First-principles data

r²SCAN run on SnGeSi₂O₈ (space group C2), -1.6% uniaxial strain along [100] finished: hole eff. mass (directional harmonic avg.) = 3.418 m₀
GGA-PBEsol run on Sr₂HfTiO₆ (space group I4/m), -0.5% biaxial strain in the (001) plane finished: a-axis length = 5.572 Å, unit-cell edge length c = 8.067 Å, mass per unit volume = 6.597 g/cm^3, average nearest-neighbour interatomic distance = 2.092 Å, shortest Ti–neighbor distance in the first coordination shell = 1.951 Å, longest center-to-vertex distance in the Ti coordination polyhedron = 1.972 Å
GGA-PBE run on ordered Hf₀.₂₅Ti₀.₇₅N (space group Cmmm) finished: volume = 10.2 Å³ per atom
PBE+D3(BJ) run on Al₆AsP₂Sb₃ (space group Cm), +0.8% uniaxial strain along [001] (remark: doubtful: it includes the strain energy of another functional's geometry) finished: strain energy = 1.816 meV atom⁻¹
GGA-PBE run on silver niobate (space group C2/c) finished: volume = 17.2 Å³ per atom [experiment: AgNbO3 (Pbcm): volume 12.15 Å³/atom (292 K, diffraction)]
LDA run on ordered Hf₀.₈Zr₀.₂N (space group I4/mmm), +2% biaxial strain in the (001) plane, other dimensions held finished: density of states within about 0.2 eV of the Fermi energy = 0.315 states/eV per atom, strain energy = 19.34 meV atom⁻¹, mean biaxial stress (tension positive) = 13.72 GPa
r²SCAN run on W₂CO (space group Cc), at 4 GPa finished: volume = 10.4 Å³ per atom
GGA-PBEsol run on ordered AlSb₀.₇₅P₀.₂₅ (space group P4̄3m) finished: volume = 26.9 Å³ per atom
WC run on La2FeAlO6 (space group P4/mmm) (remark: doubtful) finished: highest spin moment of any atom = 2.199 μB
CHGNet 0.3.0 (machine-learned potential) run on AgAlO2 (space group P63/mmc), +1% biaxial strain in the (0001) plane finished: volume = 11.6 Å³ per atom [experiment: unstrained AgAlO2 (P63/mmc): volume 11.09 Å³/atom (diffraction)]
PET-OMat-S (machine-learned potential) run on Re₃Mn₃In₂C₂ (space group Pmmm) (remark: not the ground state) finished: E_form = 0.17 eV per atom
LDA run on MoMn (space group Cmmm), +1% uniaxial strain along [100], other dimensions held finished: magnetic moment = 0.64 μ_B/atom
GGA-PBE run on NaScSTe (space group R3m), R3m order with 50% unlike pairs finished: mass per unit volume = 3.893 g/cm^3, average nearest-neighbour interatomic distance = 2.774 Å, a-axis length = 8.157 Å, unit-cell edge length c = 20.22 Å
HSEsol run on ScTeCl, 2D sheet, +3% biaxial strain in its plane (remark: doubtful) finished: conduction band minimum below the vacuum level = 3.27 eV
GGA-PBE run on rhombohedral Ba₂BiTaO₆, -2% biaxial strain in the (0001) plane finished: volume = 16.0 Å³ per atom
r²SCAN+D3(BJ) run on InB₂N₂P (space group P3m1) finished: volume = 10.1 Å³ per atom
r²SCAN run on CuGeSb₂S₅ (space group P3m1), +0.5% biaxial strain in the (0001) plane finished: density of states within about 0.2 eV of the Fermi energy = 0.467 states/eV per atom
r²SCAN run on AlB₅N₄P₂ (space group Cm) finished: volume = 11.3 Å³ per atom
r²SCAN run on Al₃As₂Sb (space group I4̄m2) finished: volume = 25.0 Å³ per atom
vdW-DF2 run on AgAuNi₄Sn₄ (space group Pm) finished: density of states within about 0.2 eV of the Fermi energy = 0.350 states/eV per atom
PET-MAD-S 1.6 (machine-learned potential) run on InGa₂Sb₂As (space group Imm2) finished: elastic-constant Debye temperature TD = 245.5 K
GGA-PBEsol run on GeScInSe₄ (space group I4̄m2) finished: volume = 23.5 Å³ per atom
PET-OMat-S (machine-learned potential) run on Ir₅CoAl₆ (space group Cmmm), +2% uniaxial strain along [100] finished: strain energy = 4.639 meV atom⁻¹, σ_uniaxial (tensile > 0) = 5.537 GPa
GGA-PBEsol run on Ga2InSbAs2 (space group P3m1) finished: Hill shear modulus = 29.79 GPa, Hill Young's modulus EH = 75.73 GPa, elastic tensor component C11 = 97.02 GPa, elastic tensor component C12 = 33.76 GPa, elastic tensor component C13 = 29.73 GPa, elastic tensor component C33 = 116.7 GPa